1. rock salt AgBr [Fm-3m, #225], +1% biaxial strain in the (111) plane: PBEsol lattice constant a 5.683 Å, density 6.797 g/cm³, mean distance to the nearest neighbour 2.842 Å, shortest distance from Ag to its first shell of neighbours 2.842 Å, longest distance from Ag to its first shell of neighbours 2.842 Å, strain normal to the (111) plane -1.550 % [expt.: unstrained AgBr (fcc, Fm-3m): a = 5.774 Å; unstrained AgBr (rock-salt, Fm-3m): density 6.473 g/cm³]
2. LaLu3S4 [Pm-3m]: PBE (remark: doubtful) density of states within about 0.2 eV of the Fermi level 0.460 states/eV per atom
3. Hf3Sn3N8 [R-3m]: PET-OMAD-S (machine-learned potential) bulk modulus 192 GPa
4. TiZrMoHfO8 [P2, #3]: LDA volume 13 Å³ per atom
5. TaAsF [P3m1, #156]: rev-vdW-DF2 (remark: doubtful; without LO-TO splitting) top optical phonon 433 cm⁻¹
6. B2 AlIr, at 2 GPa: PBE (remark: doubtful) density of states within about 0.2 eV of the Fermi level 0.279 states/eV per atom
7. ordered Ge0.3125Si0.6875 [Pm, #6], +0.5% biaxial strain in the (001) plane: PBE+rVV10L hole mass (harmonic mean over directions) 0.169 m_e
8. Na2PtO6 [R-3], at 6 GPa: PBE (remark: doubtful) hole mass (harmonic mean over directions) 2.261 m_e
9. SnBiAg2 [P-6m2, #187]: PET-MAD-S 1.6 (machine-learned potential) shear modulus (Hill average) 3.63 GPa, Young's modulus (Hill average) 10.67 GPa, elastic constant C11 66.22 GPa, elastic constant C12 60.34 GPa, elastic constant C13 58.62 GPa, elastic constant C33 95.45 GPa
10. NbAgO3 [Cmcm, #63], +1% uniaxial strain along [001]: PBEsol volume 12 Å³ per atom [expt.: unstrained NbAgO3 (Pbcm): volume 12.15 Å³/atom (292 K, diffraction)]
11. Al3Cu [Pm-3m, #221]: r2SCAN density of states within about 0.2 eV of the Fermi level 0.340 states/eV per atom, shear modulus (Hill average) 44.62 GPa, Young's modulus (Hill average) 117.0 GPa, energy relative to the C2/m structure 13.54 meV/atom, Poisson's ratio (Hill average) 0.311, longitudinal speed of sound in a polycrystal 6.317 km/s
12. HfZrCrN3 [I4mm]: PBE net moment 0.4 μB per atom
13. Pd3Bi2S2 [R-3m]: PBEsol lattice constant a 6.051 Å, lattice constant c 13.39 Å, density 9.401 g/cm³, mean distance to the nearest neighbour 2.487 Å, shortest distance from Bi to its first shell of neighbours 2.834 Å, longest distance from Bi to its first shell of neighbours 3.025 Å
14. zinc blende GaSb [F-43m, #216], +1.6% biaxial strain in the (110) plane: MACE-MPA-0+D3(BJ) (machine-learned potential) energy relative to the unstrained cell 4.837 meV/atom, mean in-plane stress, positive in tension 1.662 GPa
15. V2FeCuO7 [C2, #5], +0.8% biaxial strain in the (010) plane: SevenNet-l3i5 (machine-learned potential) energy relative to the unstrained cell 0.610 meV/atom, mean in-plane stress, positive in tension 0.991 GPa
16. NiPtIr2Si4 [Pm, #6]: SevenNet-0 (machine-learned potential) lowest optical phonon at the zone centre (negative if imaginary) 56.92 cm⁻¹
17. VCoSe4 [Cmmm, #65], at 2.5 GPa: LDA volume 18 Å³ per atom
18. InB2N3 [Fmm2, #42]: rVV10 (remark: without LO-TO splitting) top optical phonon 1115 cm⁻¹
19. WZ AlAs: PET-OMAD-S+D3(BJ) (machine-learned potential) volume 22 Å³ per atom [expt.: AlAs (F-43m): volume 22.67 Å³/atom (diffraction)]
20. spinel Al2MgS4: r2SCAN lowest optical phonon at the zone centre (negative if imaginary) 140.0 cm⁻¹
21. Al2InAs2Sb [P3m1, #156]: LDA shear modulus (Hill average) 31.08 GPa, Young's modulus (Hill average) 79.56 GPa, elastic constant C11 104.0 GPa, elastic constant C12 38.61 GPa, elastic constant C13 33.91 GPa, elastic constant C33 122.1 GPa
22. SnSi5 [P3m1, #156]: LDA shear modulus (Hill average) 52.01 GPa, Young's modulus (Hill average) 129.2 GPa, elastic constant C11 155.5 GPa, elastic constant C12 51.99 GPa, elastic constant C13 39.49 GPa, elastic constant C33 177.3 GPa
23. Ba2BiTaO6 [R-3], -2% biaxial strain in the (0001) plane: PBE0@PBE theoretical band gap 4.4 eV [expt.: Ba2BiTaO6 (R-3): band gap 3.2 eV (film, 40 nm, optical absorption)]
24. fluorite-type SiO2: PET-OMat-S (machine-learned potential) energy relative to the Ima2 structure 1256 meV/atom